Computed values

crystal	space group	case	functional	result	experiment
LiSrAs	P-6m2	on the lattice of LiBaAs	PBE0@PBE	calculated E_g^dir 2.010 eV	-
rhombohedral Sr3Zn3BiAs2H3	R3, #146	at 2.5 GPa	HSE	calculated E_g^dir 1.934 eV	-
hexagonal lanthanum yttrium oxide (LaYO3)	P-6m2, #187	-	DD-r2SCANH+SOC	calculated E_g^dir 4.890 eV	-
orthorhombic Al3P2As	Imm2, #44	+1.6% biaxial strain in the (001) plane, other dimensions held	HSE	calculated E_g^dir 2.361 eV	-
YIn2AlN4	Cmmm	-	DFT-LDA	calculated E_g^dir 0.649 eV	-
baddeleyite-type hafnium oxide	-	-2.4% uniaxial strain along [100]	PBE0	calculated E_g^dir 6.610 eV	unstrained HfO2 (monoclinic, P21/c): smallest direct gap 5.61 eV (powder, 300 K, diffuse reflectance)
SrPtO3	Cmcm	-	DD-RSH-CAM	calculated E_g^dir 3.703 eV	-
YAl2CNO	R-3m	-	HISS	calculated E_g^dir 2.329 eV; direction-averaged hole mass m_h (harmonic mean) 0.442 mₑ	-